HfO<sub>4</sub>Zr (space group No. 65)
functional: MACE-MPA-0 (machine-learned potential)
V/N: 13.0 A^3/atom

Ti (space group No. 191)
functional: PBE+rVV10L
V/N: 16.9 A^3/atom
experiment: Ti (P63/mmc): volume 17.64 Å³/atom (diffraction)